First-principles data

1. BaAu2Bi2 (space group P2_1/m): r2SCAN magnetic moment 0.00 Bohr magnetons per atom
2. sapphire (Al2O3): r2SCAN bulk modulus 256 GPa; vs experimental value: bulk modulus = 250 GPa (ceramic, 293 K, 99.8% Al2O3, 0.2% MgO, 96% dense)
3. Cs2PbO3 (space group Cmcm): HSE06 computed E_gap 2.88 eV
4. YCu3Se3 (space group R-3): HSE06, of the electrons alone, at long wavelengths birefringence Δn 0.141, refraction index 2.870
5. BaAg3Al5 (space group Cmcm): r2SCAN magnetic moment 0.00 Bohr magnetons per atom
6. ScAg2 (space group I4/mmm): r2SCAN mean atomic volume 18.6 Å3/atom
7. Mg3MoO6 (space group R3): r2SCAN+rVV10 static dielectric constant ε_0 16.7
8. ReRu3 (space group P6_3/mmc), (0001)-oriented surface: r2SCAN specific surface energy 2.92 J/m²
9. InGaBi2 (space group P-4m2): PBEsol ρ 9.09 g/cm³, energy above the lowest-energy combination of other phases 35 meV/atom, electronic density of states at the Fermi level N(E_F) 0.21 per eV per atom
10. cristobalite-type BAsO4: first-order quasi-harmonic phonons in HSE06 (with r2SCAN's k-mesh correction) HSE06 volume at 300 K including vibrational effects 11.78 Å3/atom, degree of cancellation of the positive part of the thermal expansion by negative-γ phonon modes at 300 K with the HSE06 hybrid functional 4 %, HSE06 a-axis CTE at 300 K 7.4 ppm/K, HSE06 α_b at 300 K 7.4 ppm/K, coefficient of linear thermal expansion α_c along c at 300 K calculated with the HSE06 hybrid functional -0.1 ppm/K, HSE06 minimum directional coefficient of thermal expansion α_min at 300 K -0.1 ppm/K; vs experimental value: volume = 11.26 Å³/atom (diffraction)
11. Ti4CO5 (space group C2/m): PBEsol magnetic moment 0.00 Bohr magnetons per atom
12. AgInTeSe (space group I2_12_12_1), temperature: 300, bands: hse06, carriers: electrons, doping: 19: strained cells' stresses (r2SCAN+rVV10) longitudinal elastic constant supplied to AMSET 65 GPa
13. Au5CdAl2 (space group Immm): r2SCAN heat of formation -0.29 eV atom⁻¹
14. Tm2CoIn8 (space group P4/mmm): r2SCAN heat of formation -0.35 eV atom⁻¹
15. Zr6ZnO (space group P-1), (1 -1 1)-oriented surface: r2SCAN specific surface energy 1.72 J/m²
16. B3 ZnO: r2SCAN lattice thermal conductivity along the a axis at 300 K from the Boltzmann transport equation with r2SCAN 52.96 W/m·K, BTE-calculated b-direction phonon thermal conductivity κ_ph at 300 K in r2SCAN 52.96 W/m·K, lattice thermal conductivity along the c axis at 300 K (BTE, r2SCAN) 52.96 W/m·K, mean free path above which phonons carry half of the heat at 300 K (Boltzmann transport, r²SCAN) 122.7 nm, lattice contribution to the thermal conductivity at 300 K (directional average, single isotope per element, r2SCAN + BTE) 59.49 W/m·K, τ_4ph⁻¹/τ_tot⁻¹ for heat-carrying modes (r2SCAN-BTE, T = 300 K) 14.0 %; vs experimental value: ZnO (P63mc): thermal conductivity = 54 W/(m K) (single crystal, along c, 300 K); ZnO (wurtzite, P63mc): thermal conductivity = 60 W/(m K) (in the basal plane)
17. Pb3GeS4 (space group Pmn2_1): r2SCAN+rVV10 magnetic moment 0.00 Bohr magnetons per atom
18. Zr5Ge2Bi2 (space group Cmce): r2SCAN+rVV10 ħω_p,a 1.94 eV, plasma energy along the b direction 2.02 eV, c-axis plasma frequency 1.82 eV, largest plasma energy ħω_p along any direction 2.02 eV
19. YZnGe (space group P63/mmc), (11-28) surface: r2SCAN+rVV10 vacuum work function 3.94 eV
20. wurtzite-stannite Cu2CdSiS4: r2SCAN lattice thermal conductivity along the a axis at 300 K from the Boltzmann transport equation with r2SCAN 4.34 W/m·K, BTE-calculated b-direction phonon thermal conductivity κ_ph at 300 K in r2SCAN 3.34 W/m·K, lattice thermal conductivity along the c axis at 300 K (BTE, r2SCAN) 4.32 W/m·K, mean free path above which phonons carry half of the heat at 300 K (Boltzmann transport, r²SCAN) 144.6 nm, lattice contribution to the thermal conductivity at 300 K (directional average, single isotope per element, r2SCAN + BTE) 4.04 W/m·K, τ_4ph⁻¹/τ_tot⁻¹ for heat-carrying modes (r2SCAN-BTE, T = 300 K) 14.0 %
21. HoNiIn5 (space group P4/mmm), (112) surface, no spin: r2SCAN+rVV10 specific surface energy 0.90 J/m²
22. NbMo2O6 (space group P4_2/mnm), (1 1 0)-oriented surface: r2SCAN ionization potential (IP) 5.23 eV
23. ThB2O5 (space group C2/c): r2SCAN magnetic moment 0.00 Bohr magnetons per atom
24. TlFeMo2O8 (space group Pnma): r2SCAN+U, with HSE06's ε∞ largest principal refractive index 2.02
25. Co7Pd6 (space group R-3m): r2SCAN heat of formation -0.02 eV atom⁻¹
26. La2Bi4O9 (space group C2): r2SCAN ε_elec from r2SCAN 5.50
27. DyFe4Be (space group P6/mmm), (11-22)-oriented surface: r2SCAN vacuum work function 3.85 eV
28. V3W3Si2 (space group R32): r2SCAN mean atomic volume 13.7 Å3/atom
29. NaMn3(CO3)4 (space group P-1): r2SCAN+U bulk modulus 88 GPa
30. C54 TiGe2 (space group Fddd): r2SCAN with the coupling to phonons linear specific heat coefficient γ_el (r2SCAN, incl. any SOC correction) 2.95 mJ/(mol K²)
31. Sc2CoAl4Si2 (space group I4/mmm): r2SCAN mean atomic volume 16.4 Å3/atom
32. Nb5C4 (space group C2/m): r2SCAN ρ 7.66 g/cm³, cohesion energy 7.63 eV atom⁻¹, electronic density of states at the Fermi level N(E_F) 0.30 per eV per atom